Computed values

Formula & Space group & Case & measured & Method & Remark & Result \\
\hline
Au2Ag2In & #15 & - & - & TASK & - & density of states within about 0.2 eV of the Fermi level 0.287 states/eV per atom \\
MgScSi6 & #123 & - & - & SOGGA11 & - & density of states within about 0.2 eV of the Fermi level 0.345 states/eV per atom \\
Cu2Se3 & #63 & - & - & r2SCAN+rVV10 & - & density of states within about 0.2 eV of the Fermi level 0.486 states/eV per atom \\
La2Ni2SnSiAs2 & #99 & biaxial ε∥ = -0.5%, (001) plane & - & r2SCAN+SOC & - & density of states within about 0.2 eV of the Fermi level 0.561 states/eV per atom \\
WAu3 & #59 & -0.75% uniaxial strain parallel to [010] & - & BLYP & - & density of states within about 0.2 eV of the Fermi level 1.250 states/eV per atom; energy relative to the unstrained cell 0.334 meV/atom; uniaxial stress, positive in tension -0.979 GPa \\
IrRu6 & #166 & constrained to the IrCo6 lattice & - & DFT-r2SCAN & - & density of states within about 0.2 eV of the Fermi level 0.781 states/eV per atom \\
Ba3Pd2P4 & #12 & - & - & optB88-vdW & doubtful & density of states within about 0.2 eV of the Fermi level 0.251 states/eV per atom \\
Cu3FePdNi3 & #99 & - & - & DFT-PBEsol & - & density of states within about 0.2 eV of the Fermi level 1.009 states/eV per atom; spin polarisation near the Fermi level -37.76 %; largest spin moment on one atom 2.727 μB \\
CoPt2Pd2 & #139 & - & - & v2-sregTM & - & density of states within about 0.2 eV of the Fermi level 1.192 states/eV per atom; spin polarisation near the Fermi level -24.64 %; largest spin moment on one atom 2.053 μB \\
Cs2IrCl2Br4 & #139 & - & - & DFT-r2SCAN & - & density of states within about 0.2 eV of the Fermi level 0.704 states/eV per atom; spin polarisation near the Fermi level -94.77 %; largest spin moment on one atom 0.607 μB \\
ZrCo2In & #225 & - & - & OFR2 & - & density of states within about 0.2 eV of the Fermi level 0.399 states/eV per atom; mean Fermi velocity 3.808 10⁵ m/s; spin polarisation near the Fermi level 73.10 %; largest spin moment on one atom 0.706 μB \\
TiNbSb & #129 & - & - & AM05 & - & density of states within about 0.2 eV of the Fermi level 0.613 states/eV per atom \\
FeMnPt3Ni & #99 & - & - & DFT (LDA) & not the ground state & density of states within about 0.2 eV of the Fermi level 1.442 states/eV per atom; spin polarisation near the Fermi level 17.70 %; largest spin moment on one atom 2.687 μB; magnetocrystalline anisotropy (positive for an easy axis) 0.190 meV/atom; magnetocrystalline anisotropy per volume (positive for an easy axis) 2.269 MJ/m³; orbital moment of the most magnetic element 0.077 μB \\
CoB & P63/mmc & - & - & WC & - & density of states within about 0.2 eV of the Fermi level 0.195 states/eV per atom; mean Fermi velocity 5.339 10⁵ m/s \\
Pd6AgAl2 & Fmmm & - & - & DFT (LDA) & - & density of states within about 0.2 eV of the Fermi level 0.359 states/eV per atom \\
USn & R-3m & +1.6% uniaxial strain along [0001] & - & DFT-r2SCAN & - & density of states within about 0.2 eV of the Fermi level 1.272 states/eV per atom; mean Fermi velocity 3.284 10⁵ m/s; spin polarisation near the Fermi level 64.04 %; largest spin moment on one atom 2.050 μB; energy relative to the unstrained cell 3.376 meV/atom; uniaxial stress, positive in tension 2.724 GPa \\
TiMo2TaSi4 & #25 & biaxial ε∥ = -1.2%, (100) plane & - & AM05 & doubtful & density of states within about 0.2 eV of the Fermi level 0.434 states/eV per atom \\
rhombohedral Cr2Se3 & #148 & - & ordered moment 2.6 μB (for Cr, 6.5 K, quoted from the magnetic structure study of Adachi et al.) & optB86b-vdW & - & density of states within about 0.2 eV of the Fermi level 0.209 states/eV per atom; spin polarisation near the Fermi level 88.67 %; largest spin moment on one atom 2.966 μB \\
CrRuPd6 & #123 & - & - & HSE03 & - & density of states within about 0.2 eV of the Fermi level 0.698 states/eV per atom; spin polarisation near the Fermi level 5.28 %; largest spin moment on one atom 3.680 μB \\
VMoS2Se2 & #160 & biaxial ε∥ = -2.4%, (0001) plane & - & rev-vdW-DF2 & - & density of states within about 0.2 eV of the Fermi level 0.309 states/eV per atom; spin polarisation near the Fermi level -17.99 %; largest spin moment on one atom 0.649 μB; energy relative to the unstrained cell 15.40 meV/atom; mean in-plane stress, positive in tension -5.581 GPa \\
VCrMnGe & F-43m & - & - & DFT-PBEsol & doubtful & density of states within about 0.2 eV of the Fermi level 0.806 states/eV per atom; mean Fermi velocity 2.013 10⁵ m/s; spin polarisation near the Fermi level -70.53 %; shear modulus (Hill average) 93.64 GPa; Young's modulus (Hill average) 246.4 GPa; elastic constant C11 304.5 GPa \\
Hf2CAs & #194 & constrained to the Hf2CSb lattice & - & optPBE-vdW & - & density of states within about 0.2 eV of the Fermi level 0.580 states/eV per atom \\
Hf3Co3GeSi2 & #174 & - & - & DFT (LDA) & - & density of states within about 0.2 eV of the Fermi level 0.676 states/eV per atom \\
V5Al2C3 & R-3m & +4.5% shear strain between [1-100] and [11-20] & - & DFT-r2SCAN & - & density of states within about 0.2 eV of the Fermi level 0.497 states/eV per atom; energy relative to the unstrained cell 10.68 meV/atom; shear stress 6.744 GPa \\
PdPt4Ni3 & #139 & - & - & TASK & - & density of states within about 0.2 eV of the Fermi level 0.977 states/eV per atom; spin polarisation near the Fermi level -66.86 %; largest spin moment on one atom 0.988 μB \\
Sc5PdGa4 & P4/mmm & - & - & DFT-PBEsol & - & density of states within about 0.2 eV of the Fermi level 0.434 states/eV per atom; shear modulus (Hill average) 39.50 GPa; Young's modulus (Hill average) 103.5 GPa; elastic constant C11 114.2 GPa; elastic constant C12 82.43 GPa; elastic constant C13 78.20 GPa \\
RuPd3Ge4 & #6 & biaxial ε∥ = +3%, (001) plane & - & WC & - & density of states within about 0.2 eV of the Fermi level 0.432 states/eV per atom \\
Y4Rh3Pt & #123 & biaxially strained by +3% in the (110) plane, cell otherwise fixed & - & DFT-PBEsol & - & density of states within about 0.2 eV of the Fermi level 0.524 states/eV per atom; mean in-plane stress, positive in tension 7.115 GPa \\
Ni2PtAl3 & #156 & - & - & DFT (LDA) & - & density of states within about 0.2 eV of the Fermi level 0.502 states/eV per atom \\
Ti2Ru7 & #69 & - & - & DFT-HSE06 & - & density of states within about 0.2 eV of the Fermi level 0.849 states/eV per atom \\
Mg4ScAg5 & #123 & - & - & DFT-PBEsol & - & density of states within about 0.2 eV of the Fermi level 0.410 states/eV per atom \\
Ga3AlPSb3 & #160 & biaxially strained by +1% in the (0001) plane, cell otherwise fixed & - & DFT-r2SCAN & - & density of states within about 0.2 eV of the Fermi level 0.034 states/eV per atom; energy relative to the unstrained cell 2.231 meV/atom; mean in-plane stress, positive in tension 1.379 GPa \\